Calculated properties

formula & space group & observed & functional & result \\
\hline
Li2PdO2 & Immm & density = 4.85 g/cm³ (Li2CuO2 type, single crystal, X-ray density, single-crystal X-ray diffraction), a = 2.975, b = 3.74, c = 9.354 Å (diffraction, on the paper's own axes) & DFT-PBEsol & calculated density 4.934 g/cm3; mean nearest-neighbour distance 1.947 Å; length of lattice vector a 2.997 Å; b-axis length 3.760 Å; length of lattice vector c 9.097 Å; average distance from the Li site to its 2 nearest neighbors 1.926 Å \\
hexagonal Gd2O3 & P-3m1 & Gd2O3 (phase not stated): density = 7.41 g/cm³ (theoretical density) & DFT-PBEsol & calculated density 8.675 g/cm3; mean nearest-neighbour distance 2.299 Å; length of lattice vector a 3.705 Å; length of lattice vector c 5.836 Å; shortest distance between gadolinium and a neighbouring atom 2.229 Å \\
NbRu11 & R32 & - & DFT-PBE & calculated density 11.86 g/cm3; mean nearest-neighbour distance 2.649 Å; length of lattice vector a 4.742 Å; length of lattice vector c 25.99 Å; average distance from the Nb site to its 12 nearest neighbors 2.724 Å \\
AuLi2F3 & I4/mmm & - & DFT-PBE & calculated density 5.379 g/cm3; mean nearest-neighbour distance 2.001 Å; length of lattice vector a 3.210 Å; length of lattice vector c 16.04 Å; average distance from the Au site to its 6 nearest neighbors 2.530 Å \\
HfTiO4 & P-4m2 & HfTiO4 (Pbcn): density = 7.21 g/cm³ & DFT-PBEsol & calculated density 7.788 g/cm3; mean nearest-neighbour distance 1.977 Å; length of lattice vector a 3.470 Å; length of lattice vector c 5.141 Å; average distance from the Ti site to its 4 nearest neighbors 1.950 Å \\
Ba2AlNbO6 & P4/mmm & - & DFT-PBE & calculated density 6.149 g/cm3; mean nearest-neighbour distance 2.152 Å; length of lattice vector a 4.043 Å; length of lattice vector c 8.103 Å; average distance from the Al site to its 6 nearest neighbors 2.038 Å \\
NbWCN & P3m1 & - & DFT-PBEsol & calculated density 11.90 g/cm3; mean nearest-neighbour distance 2.195 Å; length of lattice vector a 2.903 Å; length of lattice vector c 5.788 Å; average distance from the W site to its 6 nearest neighbors 2.187 Å \\
GaAlS3 & R32 & - & DFT-PBE & calculated density 3.534 g/cm3; mean nearest-neighbour distance 2.406 Å; length of lattice vector a 6.144 Å; length of lattice vector c 16.63 Å; average distance from the S site to its 4 nearest neighbors 2.459 Å \\